First-principles data

When In2O (indium(I) oxide) in Pn-3m, #224 is calculated with MACE-MPA-0 (machine-learned potential), the volume is 22.2 Å³ per atom. When GaB2Sb3 in P3m1, #156 is calculated with RPBE, the volume is 22.9 Å³ per atom. We ran PET-OMat-S (machine-learned potential) on HfCrN2 in P-3m1 and found that its volume is 10.7 Å³ per atom. We ran SevenNet-0 (machine-learned potential) on LaSc2SbO6 in R32, #155 and found that its volume is 13.5 Å³ per atom. As measured, CuInW2O8 (C2/c) has a volume of 11.68 Å³/atom (diffraction). We ran PBE on CuInW2O8 in P2, #3 and found that its volume is 12.1 Å³ per atom. We ran r2SCAN on MgTiInC in P-6m2 and found that its volume is 16.2 Å³ per atom. When ordered In0.75Al0.25N in P3m1, #156 is calculated with PBEsol, the volume is 14.2 Å³ per atom. We ran PBEsol on Hf2Si3C5 in P3m1 (+2% biaxial strain in the (11-20) plane) and found that its volume is 12.8 Å³ per atom. When InScO3 in C2/m, #12 is calculated with PBE, the volume is 13.1 Å³ per atom. We ran PET-MAD-S 1.6 (machine-learned potential) on NbW6 in Fmmm, #69 (uniaxial [100] strain of -3%) and found that its volume is 16.0 Å³ per atom. Experiment gives MnS (Fm-3m) a volume of 17.82 Å³/atom (diffraction). When α-manganese monosulfide is calculated with PBE (remark: not the ground state; doubtful), the volume is 16.9 Å³ per atom. When unstrained CdTe (F-43m) is measured, the volume is 34.01 Å³/atom (diffraction). When hexagonal cadmium(II) telluride in P63mc, #186 (uniaxial [1-100] strain of +0.5%) is calculated with PET-OMat-S+D3(BJ) (machine-learned potential), the volume is 34.8 Å³ per atom. When zincblende Si0.5Ge0.5 is calculated with MACE-MPA-0 (machine-learned potential), the volume is 21.7 Å³ per atom. When ordered Zr0.5Ti0.5Cu in P4mm, #99 is calculated with EAM (force field), the volume is 15.3 Å³ per atom. When BaSrZr2O6 in P4/mmm is calculated with PBEsol, the volume is 14.3 Å³ per atom. When Pt2PdNiSi4 in Pm (at 12 GPa) is calculated with PBE, the volume is 13.7 Å³ per atom. When MnPO2S2 in Pm (at 8 GPa) is calculated with PBEsol, the volume is 11.5 Å³ per atom. When Zr7P4O8 in P-1, #2 is calculated with SevenNet-l3i5 (machine-learned potential), the volume is 16.3 Å³ per atom. Experiment gives Si3N4 (P63/m) a volume of 10.39 Å³/atom (150 K, diffraction). When beta-trisilicon tetranitride (initial space group P63/m) is calculated with SevenNet-0 (machine-learned potential), the volume is 10.6 Å³ per atom. When HfZrVN3 in P3m1, #156 (biaxial ε_∥ = -2.4%, (0001) plane) is calculated with PET-OMat-S (machine-learned potential), the volume is 10.7 Å³ per atom. When NbSTe in P-6m2, #187 is calculated with r2SCAN+D3(BJ), the volume is 22.7 Å³ per atom. As measured, Li13Sn5 (P-3m1) has a volume of 18.20 Å³/atom (diffraction). When Li13Sn5 in P-3m1 is calculated with WC, the volume is 17.8 Å³ per atom. We ran PBE on ordered In0.8Al0.2P in R3m, #160 and found that its volume is 25.2 Å³ per atom. When Co2ZrSi2 in I4/mmm, #139 (biaxial ε_∥ = -1%, (110) plane) is calculated with SevenNet-l3i5 (machine-learned potential), the volume is 13.4 Å³ per atom. We ran PBE+rVV10L on Cr3GaB4 in Pmmm, #47 (biaxial ε_∥ = +1.2%, (001) plane) and found that its volume is 8.9 Å³ per atom. As measured, HfO2 (P21/c) at ambient pressure has a volume of 11.53 Å³/atom (diffraction). We ran PET-MAD-S 1.6 (machine-learned potential) on monoclinic HfO2 in P21/c (at 3 GPa) and found that its volume is 11.4 Å³ per atom. We ran SevenNet-l3i5 (machine-learned potential) on BaPbTiSnO6 in Aem2, #39 and found that its volume is 15.5 Å³ per atom. When BaSrHf2O6 in P4/mmm, #123 is calculated with PBEsol, the volume is 14.0 Å³ per atom. When HfTiZr2O8 in I-42m, #121 (biaxial ε_∥ = +0.75%, (110) plane) is calculated with PET-OMat-S (machine-learned potential), the volume is 11.3 Å³ per atom. We ran r2SCAN on Mg2GeZnS4 in P4mm, #99 and found that its volume is 17.8 Å³ per atom. We ran r2SCAN on Pb3STe2 in I4/mmm, #139 and found that its volume is 32.3 Å³ per atom. We ran PBEsol on ordered In0.5Ga1.5O3 in Cm, #8 (biaxial ε_∥ = +2%, (010) plane) and found that its volume is 11.8 Å³ per atom.